First-principles data

MnAu2Sn (Fm-3m) by r²SCAN => highest spin magnetic moment among all atomic sites 4.221 Bohr magnetons
Bi₄Sb₃Se (Pm), cell parameters taken from Bi₄As₃Se by HSE => DOS within ~0.2 eV of E_F 0.363 states/eV per atom
tetragonal CaWO₄, +2% isotropic strain within the (100) plane by HSE => calculated lowest direct band-gap energy E_dir 5.538 eV
C₃H₆CrN₂O₆ (P2₁/m), -2.25% isotropic strain within the (001) plane by PBEsol0 => calculated band-gap energy 3.58 eV
BaCdPt (P4/nmm) by HSE (remark: doubtful) => DOS within ~0.2 eV of E_F 0.213 states/eV per atom
VCu3 (Fm-3m) by r2SCAN+rVV10 => calculated band-gap energy 0.00 eV
ordered Rb₀.₅K₀.₅C (Pmm2) by HSE => cell volume per atom 26.8 Å³ per atom
h-WO₃ (P6/mmm), +2% isotropic strain within the (112̄0) plane by HSE => cell volume per atom 15.4 Å³ per atom; vs experiment: unstrained WO3 (P6/mmm): volume 14.99 Å³/atom (diffraction)
Mg₂RuCu (P4/mmm), +1% isotropic strain within the (110) plane by r2SCAN-L => calculated band-gap energy 0.00 eV
HfTiVTa2C5 (Pm), +2.4% biaxial strain in the (001) plane by HSE => calculated band-gap energy 0.00 eV
Sc₂SiO₅ (Pnma) by MACE-MPA-0 (machine-learned potential) => G_VRH 55.43 GPa, E_VRH 144.5 GPa, Poisson's ratio (Voigt–Reuss–Hill average) 0.304, polycrystalline longitudinal sound velocity 7.921 km/s, polycrystalline transverse sound velocity 4.205 km/s, elastic Debye temperature θ_D 593.3 K
MoFeGaC (P3̄m1) by GGA-PBEsol => heat of formation -0.15 eV atom⁻¹
LaSc₅SiSe₃S₂ (Cm) by PET-OMat-S (machine-learned potential) => softest optical mode frequency at q = 0 (negative if unstable) 100.5 cm⁻¹
Sn₄H₈N₂S₂ (C2/c), +2% isotropic strain within the (001) plane by r2SCAN+rVV10 => hole conductivity effective mass (directional harmonic mean) 2.676 m_e, elastic strain energy 0.904 meV/atom, direction-averaged in-plane stress σ_ip (positive for tension) 0.431 GPa
Co2CuAl (P4/mmm) by MACE-MPA-0 (machine-learned potential) => G_VRH 68.30 GPa, E_VRH 179.0 GPa, elastic stiffness c11 204.2 GPa, elastic stiffness c12 122.8 GPa, elastic stiffness c13 141.8 GPa, elastic stiffness c33 195.6 GPa
Hf6Al2O (P-3m1) by vdW-DF3-opt1 => cell volume per atom 18.1 Å³ per atom
AuCu3-type UIn₃ by SevenNet-0 (machine-learned potential) => cell volume per atom 25.1 Å³ per atom; vs experiment: volume 24.35 Å³/atom (diffraction)
Na2BaSiSe4 (I-42m) by GGA-PBEsol => calculated band-gap energy 2.16 eV
Sc₂Ru₄GaZn (P4/mmm) by r²SCAN => heat of formation -0.32 eV atom⁻¹
Li3AuI4 (Amm2), on the lattice of Li3AgI4 by HSE => CBM effective mass 0.27 m_e
ZrN (P6₃/mmc) by GGA-PBEsol => cell volume per atom 11.8 Å³ per atom; vs experiment: ZrN (Fm-3m): volume 11.99 Å³/atom (diffraction)
Hf₃ZrAs₄O₂ (Amm2) by r²SCAN => cell volume per atom 27.6 Å³ per atom
CuAl2-type Cr₂B, at 3 GPa by r²SCAN => change in cell volume -0.936 %
VMoO₂ (R3̄m) by SOGGA => DOS within ~0.2 eV of E_F 0.568 states/eV per atom, mean Fermi velocity ⟨v_F⟩ 3.851 10⁵ m/s
Fe₃Ge (Pm3̄m), ferromagnetic alignment by HSE => calculated band-gap energy 0.00 eV
MgGa₂SnN₄ (Fmm2) by r²SCAN => threshold energy for strong absorption (10 per micrometer) 3.208 eV, 589 nm reflectivity 18.75 %, RI at 589 nm 2.487, imaginary part of the refractive index at 589 nm 0.291, RI at 193 nm 2.570, imaginary part of the refractive index at 193 nm 1.088
AuCl₃ (P2₁/c) by r2SCAN+rVV10 => calculated band-gap energy 1.57 eV
ZnPo (F-43m) by r²SCAN => bulk modulus K 42 GPa
Ga₂Al₂NP₃ (Cm), -1% isotropic strain within the (100) plane by TASK => calculated lowest direct band-gap energy E_dir 1.261 eV
geikielite (MgTiO₃) (R3̄), -4.5% [0001] uniaxial strain by LDA => calculated band-gap energy 3.53 eV; vs experiment: unstrained MgTiO3 (R-3): band gap 3.7 eV (298 K)
LaFeO₃ (P4mm) by PBEsol+DMFT => maximum PM-phase persistent d-shell moment 4.571 Bohr magnetons, largest instantaneous d-shell magnetic moment 4.608 Bohr magnetons
C₄N₅S₃ (P1̄), +1% isotropic strain within the (100) plane by HSE06+D3(BJ) => calculated band-gap energy 0.00 eV